DFT results

Compound & Symmetry & Functional & Volume [Å³ per atom] & experimental value \\
\hline
PtSSe & Cm & r²SCAN+D3(BJ) & 20.1 & - \\
Ti2CSb & P63/mmc & MACE-MPA-0 (machine-learned potential) & 15.0 & - \\
RhAl & #198 & PET-OMAD-S+D3(BJ) (machine-learned potential) & 13.2 & - \\
AuSn2Sb & R3m & DFT-PBEsol & 25.8 & - \\
CaPtO$_{3}$ & #182 & DFT-PBEsol & 13.6 & CaPtO3 (Cmcm): volume 11.40 Å³/atom (diffraction) \\
FeZn2 & Cmcm & DFT-PBEsol & 12.6 & - \\
MgCo$_{4}$Ga$_{3}$ & #166 & DFT-PBEsol & 11.7 & - \\
Ba5SrSO5 & Cm & SevenNet-0 (machine-learned potential) & 23.2 & - \\